Calculated properties

We ran G0W0 with the Bethe-Salpeter equation (from r2SCAN) on BiTaO4 (Pnna) and found that its theoretical optical bandgap at the G0W0/BSE level is 4.36 eV, its lowest direct excitonic transition energy from G₀W₀ and the Bethe–Salpeter equation is 4.41 eV and its theoretical Eb of the optical-gap exciton is 0.36 eV. Experimentally, BiTaO4 (P-1) has a band gap of 3.06 eV (powder, UV-vis diffuse reflectance).
When strontium aluminate (P21) is calculated with G0W0 with the Bethe-Salpeter equation (from r2SCAN), the theoretical optical bandgap at the G0W0/BSE level is 6.57 eV, the lowest direct excitonic transition energy from G₀W₀ and the Bethe–Salpeter equation is 6.65 eV and the theoretical Eb of the optical-gap exciton is 0.76 eV. As measured, it has a band gap of 6.5 eV.